formula & space group & system & expt. & theory & remark & result \\
\hline
Al1 Sb2 Ti6 & P$\bar{6}$2m & - & - & HSE06 & - & computed E$_g$ 0.0 eV \\
Pb3Zn2SeTe4 & R3m & on the lattice of Hg3Zn2SeTe4 & - & PET-OMAD-S (machine-learned potential) & - & lowest zone-center optical phonon frequency (negative if imaginary) -29.32 cm^-1 \\
Mo1 Nb2 Ru1 & C2/m & - & - & PET-MAD-S 1.6 (machine-learned potential) & - & Voigt–Reuss–Hill shear modulus 69.29 GPa; VRH-averaged elastic modulus E 184.0 GPa; ν (Hill average) 0.328; polycrystalline longitudinal sound velocity 5.256 km/s; transverse wave speed c$_T$ in a polycrystalline solid 2.661 km/s; θ$_D$ from elastic constants 350.7 K \\
Al3 Cu1 Pt4 & P4/mmm & - & - & PBEsol & - & incompressibility 206 GPa \\
Au6 Nb3 Ta1 & Amm2 & - & - & HSE06 & - & volume per atom 17 Å^3/atom \\
Ir1 Nb6 Sn1 & Pm$\bar{3}$ & - & - & r2SCAN+SOC & - & volume per atom 18 Å^3/atom \\
Ba3 Mg1 O1 & Pm$\bar{3}$m & - & - & LDA & - & volume per atom 32 Å^3/atom \\
Au & Fm-3m & +3% uniaxial strain along [110], other dimensions held & - & PBEsol & doubtful & E(ε) − E(0) 9.342 meV atom⁻¹ \\
Ag4Cu & Fmmm & - & - & HSE06 & - & density of electronic states g(E) within roughly 0.4 eV on either side of the Fermi level 0.228 states/eV per atom \\
3R-NbSe2 & R3m & - & volume 21.62 Å³/atom (diffraction) & HSE06+D3(BJ) & - & volume per atom 20 Å^3/atom \\
Ge1 Ni1 O3 & R3c & - & - & rigid-ion Morse (force field) & not the ground state & volume per atom 9 Å^3/atom \\
Cu1 I1 O6 Sr1 & P312 & - & - & r2SCAN+D4 & - & volume per atom 13 Å^3/atom \\
Cd3ZnS2Te2 & Pmm2 & - & - & r2SCAN & - & directionally averaged hole effective mass (harmonic mean) 0.271 m_0 \\
Al3 As2 Sb1 & I$\bar{4}$m2 & - & - & PBEsol & - & incompressibility 65 GPa \\
Cd1 Cs1 La1 Te3 & Cmcm & - & - & r2SCAN+SOC & - & ΔE$_f$ -1.4 eV per atom \\
Ni3CuAl2 & P3m1 & - & - & PBEsol & - & transverse wave speed c$_T$ in a polycrystalline solid 2.886 km/s; θ$_D$ from elastic constants 421.4 K \\
Ag1 Cs1 Se1 & P4/nmm & - & - & PBEsol & - & θ$_D$ from elastic constants 147.0 K \\
In1 N3 Sc2 & Immm & - & - & r2SCAN & - & longest Sc–neighbour distance in the first coordination sphere 2.285 angstrom \\
Ge2 In2 O7 & C2/m & on the lattice of Y2Ge2O7 & unstrained Ge2 In2 O7 (C2/m): band gap 4.43 eV & B3LYP+SOC & - & computed smallest direct gap 3.306 eV \\
Au1 Hf1 Zr2 & P4/mmm & - & - & PBEsol & - & lowest zone-center optical phonon frequency (negative if imaginary) 73.09 cm^-1 \\
Cd1 S2 Sn1 & C2 & - & - & HSE06 & - & computed E$_g$ 1.0 eV \\
Pt8NiPd & P4/m & - & - & EAM (force field) & - & lowest zone-center optical phonon frequency (negative if imaginary) 79.69 cm^-1 \\
Pb2 S3 Se3 Zr1 & P3m1 & - & - & rVV10 & - & volume per atom 26 Å^3/atom \\
Cu2SiO4 & I-42d & +1.6% biaxial strain in the (001) plane, other dimensions held & - & PBEsol & doubtful & lowest zone-center optical phonon frequency (negative if imaginary) 93.31 cm^-1 \\